{"compound": "Pb₄C₂SnGe", "space_group": "P3m1, #156", "system": "superlattice with 2/2 periodicity", "method": "LDA", "density of states within about 0.4 eV of the Fermi level [states/eV per atom]": 0.440}
{"compound": "CsSnClI₂", "space_group": "Pmmm, #47", "method": "SevenNet-l3i5 (machine-learned potential)", "volume [Å³ per atom]": 44.1}
{"compound": "PdPtGeSi", "space_group": "Pm, #6", "system": "superlattice with 1/1 periodicity", "method": "PBE", "mean distance from Pd to its 6 nearest neighbours [Å]": 2.573, "mean distance from Pt to its 6 nearest neighbours [Å]": 2.570}
{"compound": "InGaSbBi", "space_group": "P3m1, #156", "system": "superlattice with 3/3 periodicity", "method": "HSE06", "remark": "doubtful: the step to a band edge, which was taken from another method's bands, may not hold here", "calculated band gap [eV]": 0.00}
{"compound": "Y₂Fe₂CuNi₆Pt", "space_group": "P6̄m2, #187", "system": "superlattice with 1/1 periodicity", "method": "MACE-MPA-0 (machine-learned potential)", "bulk modulus [GPa]": 153}
{"compound": "SnZnTe2", "system": "sheet", "method": "PBEsol+D3", "calculated band gap [eV]": 1.08}
{"compound": "PdNiGe2", "space_group": "Pmc21", "method": "PBE", "formation energy [eV per atom]": -0.37}
{"compound": "Cs₂CdPbF₆", "space_group": "R3̄m, #166", "system": "superlattice with 2/2 periodicity", "method": "PET-MAD-S 1.6 (machine-learned potential)", "shear modulus (Hill average) [GPa]": 21.21, "Young's modulus (Hill average) [GPa]": 55.89, "Poisson's ratio (Hill average)": 0.318, "longitudinal speed of sound in a polycrystal [km/s]": 3.697, "transverse speed of sound in a polycrystal [km/s]": 1.912, "elastic Debye temperature [K]": 234.7}
{"compound": "SiGe", "space_group": "Pmma", "system": "4 + 4 superlattice", "method": "PBE", "bulk modulus [GPa]": 75}
{"compound": "GeSb₂S₄", "system": "2D form, two monolayers in the same orientation, sulfur above antimony", "method": "LDA", "remark": "doubtful", "work function [eV]": 5.02}
{"compound": "Ge₂SbBiSe₅", "system": "2D form, bilayer, parallel stacking, Se over Se", "method": "RPBE", "remark": "doubtful", "ionization energy [eV]": 4.91}
{"compound": "AlSb", "space_group": "F4̄3m, #216", "method": "PBE", "calculated band gap [eV]": 1.22, "experimental value": "band gap = 1.65 eV (indirect)"}
{"compound": "AgAu", "space_group": "P4/nmm, #129", "system": "superlattice with 2/2 periodicity", "method": "PBEsol", "density [g/cm³]": 15.08, "mean distance to the nearest neighbour [Å]": 2.856, "lattice constant a [Å]": 2.856, "lattice constant c [Å]": 8.231, "mean distance from Au to its 12 nearest neighbours [Å]": 2.881, "mean distance from Ag to its 12 nearest neighbours [Å]": 2.868}
{"compound": "Zn2SeTe", "space_group": "P3m1", "method": "PBEsol", "elastic Debye temperature [K]": 242.7}
{"compound": "Ba₂CuO₂Br", "space_group": "R3̄m, #166", "method": "MACE-MPA-0+D3(BJ) (machine-learned potential)", "volume [Å³ per atom]": 26.4, "experimental value": "volume = 25.94 Å³/atom (diffraction)"}
{"compound": "MnCoAs₂P₂", "space_group": "P2/m, #10", "system": "superlattice with 1/1 periodicity", "method": "PBEsol", "magnetic moment [μB per atom]": 0.14}